compound; space group; functional; elastic shear modulus [GPa]; E [GPa]; experiment
cubic MnTi2O4; -; r²SCAN; 46; 128; -
layered LiCoO2; R-3m; r2SCAN+U+rVV10; 109; 269; shear modulus 80 GPa (pulse-echo ultrasound), Young's modulus 191 GPa (nanoindentation)
ScZr5Be2B10; No. 10; r²SCAN; 209; 472; -
IrAlSi6; No. 148; r²SCAN; 47; 124; -
ordered Hg0.2Cd0.8O; No. 87; r²SCAN; 43; 118; -
Sc3Ni2Os4; No. 63; r²SCAN; 67; 183; -
SiS2F12; No. 148; r2SCAN+rVV10; 8; 21; -
ordered Hf0.5Ti0.5O2; No. 13; r²SCAN; 67; 178; -